First-principles data

Crystal; Space group; Case; Method; Remark; Result; experiment
Mg1 S2 Zn1; P4/mmm; -; PBE; -; "D_calc 3.696 g/cm^3; average nearest-neighbor distance 2.585 Å; a 3.655 Å; lattice constant c 5.172 Å; mean bond length between the S site and its 6 nearest neighbours 2.585 Å"; -
Ce2 O6 Sc1 Y1; P3m1; -; PBEsol; -; "D_calc 6.270 g/cm^3; average nearest-neighbor distance 2.230 Å; a 3.679 Å; lattice constant c 11.52 Å; mean bond length between the Sc site and its 4 nearest neighbours 2.114 Å"; -
O6 Pb1 Sc2 Zr1; P4/mmm; -; PBE; -; "D_calc 6.205 g/cm^3; average nearest-neighbor distance 2.153 Å; a 3.958 Å; lattice constant c 8.276 Å; mean bond length between the Zr site and its 12 nearest neighbours 2.626 Å"; -
KYTiTaO6; P4mm; -; PBE+D3(BJ); -; "D_calc 6.075 g/cm^3; average nearest-neighbor distance 2.103 Å; a 3.967 Å; lattice constant c 7.866 Å; mean bond length between the Ti site and its 5 nearest neighbours 1.982 Å"; -
rutile SnO2; P42/mnm; -; PBEsol; -; "D_calc 6.830 g/cm^3; average nearest-neighbor distance 2.067 Å; a 4.773 Å; lattice constant c 3.217 Å; mean bond length between the Sn site and its 6 nearest neighbours 2.071 Å"; density 6.992 g/cm³ (cassiterite, 299 K, X-ray diffraction), a = 4.738, c = 3.187 Å (cassiterite)
Ge1 Si3 Ta1 W3; Pmm2; -; PBEsol; -; "D_calc 12.32 g/cm^3; average nearest-neighbor distance 2.607 Å; a 2.744 Å; b-axis length 4.829 Å; lattice constant c 9.042 Å; mean bond length between the W site and its 12 nearest neighbours 2.770 Å"; -
Hg1 Te4 Zn3; R3m; -; PBEsol; -; "D_calc 6.369 g/cm^3; average nearest-neighbor distance 2.649 Å; a 4.368 Å; lattice constant c 42.94 Å; mean bond length between the Zn site and its 4 nearest neighbours 2.648 Å"; -
B3 Ga3 N5 Sb1; P3m1; -; rev-vdW-DF2; -; "D_calc 4.751 g/cm^3; average nearest-neighbor distance 1.852 Å; a 2.931 Å; lattice constant c 20.36 Å; mean bond length between the Sb site and its 3 nearest neighbours 2.375 Å"; -
Hf2VN3; I4/mmm; -; PBEsol; -; "D_calc 11.70 g/cm^3; average nearest-neighbor distance 2.144 Å; a 3.106 Å; lattice constant c 13.24 Å; mean bond length between the V site and its 6 nearest neighbours 2.199 Å"; -
WSbI; P-6m2; -; rev-vdW-DF2; -; "D_calc 9.925 g/cm^3; average nearest-neighbor distance 2.810 Å; a 3.367 Å; lattice constant c 14.74 Å; mean bond length between the Sb site and its 3 nearest neighbours 2.798 Å"; -
aluminium niobate (AlNbO4); P-4m2; -; PBEsol; -; "D_calc 5.243 g/cm^3; average nearest-neighbor distance 1.900 Å; a 3.375 Å; lattice constant c 5.113 Å; mean bond length between the Al site and its 4 nearest neighbours 1.900 Å"; -
O8 Si3 Ti1; R3m; -; LDA; -; "D_calc 1.977 g/cm^3; average nearest-neighbor distance 1.613 Å; a 5.324 Å; lattice constant c 26.70 Å; mean bond length between the Ti site and its 4 nearest neighbours 1.766 Å"; -
In2 N5 Sc2 Y1; R3m; -; r2SCAN; -; "D_calc 6.318 g/cm^3; average nearest-neighbor distance 2.309 Å; a 3.300 Å; lattice constant c 39.99 Å; mean bond length between the In site and its 6 nearest neighbours 2.335 Å"; -
Ni1 Si2 Zr1; P4mm; -; PBEsol; -; "D_calc 5.862 g/cm^3; average nearest-neighbor distance 2.455 Å; a 3.814 Å; lattice constant c 4.013 Å; mean bond length between the Ni site and its 7 nearest neighbours 2.538 Å"; -
dimanganese boride (Mn2B); I4/mcm; -; PBEsol; -; "D_calc 7.856 g/cm^3; average nearest-neighbor distance 2.106 Å; a 5.012 Å; lattice constant c 4.062 Å; mean bond length between the Mn site and its 15 nearest neighbours 2.442 Å"; density 7.2 g/cm³ (tetragonal, 298 K), a = 5.148, c = 4.208 Å (diffraction)
α-SnO; P4/nmm; -; r2SCAN+rVV10; -; "D_calc 6.511 g/cm^3; average nearest-neighbor distance 2.222 Å; a 3.800 Å; lattice constant c 4.757 Å; mean bond length between the Sn site and its 4 nearest neighbours 2.222 Å"; density 6.45 g/cm³ (given as specific gravity), a = 3.802, c = 4.836 Å (tetragonal)
C1 Ga1 Ru3; Pm-3m; -; PBE; -; "D_calc 9.854 g/cm^3; average nearest-neighbor distance 2.175 Å; a 4.018 Å; mean bond length between the Ga site and its 12 nearest neighbours 2.841 Å"; -
BaSrZr2O6; P4/mmm; P4/mmm order with 67% unlike pairs; PBE; doubtful: the cells may differ in a second way, such as a distortion that only some of them made, so their differences needn't come from the stated change; "D_calc 5.619 g/cm^3; average nearest-neighbor distance 2.275 Å"; -
PtNi5; P-3m1; -; PBEsol; -; "D_calc 11.81 g/cm^3; average nearest-neighbor distance 2.454 Å; a 2.557 Å; lattice constant c 12.13 Å; mean bond length between the Ni site and its 12 nearest neighbours 2.517 Å"; -
Al5P4As; Cm; -; r2SCAN; -; "D_calc 2.647 g/cm^3; average nearest-neighbor distance 2.376 Å; a 12.93 Å; b-axis length 3.898 Å; lattice constant c 9.547 Å; interaxial angle β in the conventional cell 119.5 °"; -
Al2 Cu1 Ta1; I4/mmm; -; PBEsol; -; "D_calc 8.184 g/cm^3; average nearest-neighbor distance 2.672 Å; a 3.778 Å; lattice constant c 8.485 Å; mean bond length between the Cu site and its 12 nearest neighbours 2.784 Å"; -
Fe3CoPt8; P2/m; -; LDA; not the ground state; "D_calc 18.08 g/cm^3; average nearest-neighbor distance 2.625 Å; a 5.372 Å; b-axis length 3.790 Å; lattice constant c 8.485 Å; interaxial angle β in the conventional cell 108.2 °"; -
ZnZrO2Se; P4/mmm; -; PBEsol; -; "D_calc 4.988 g/cm^3; average nearest-neighbor distance 2.313 Å; a 3.969 Å; lattice constant c 5.656 Å; mean bond length between the Zn site and its 4 nearest neighbours 2.806 Å"; -
Hg1 Mg3 O4; Cmmm; -; PBE; -; "D_calc 6.304 g/cm^3; average nearest-neighbor distance 2.163 Å; a 6.365 Å; b-axis length 8.903 Å; lattice constant c 3.138 Å; mean bond length between the Hg site and its 6 nearest neighbours 2.374 Å"; -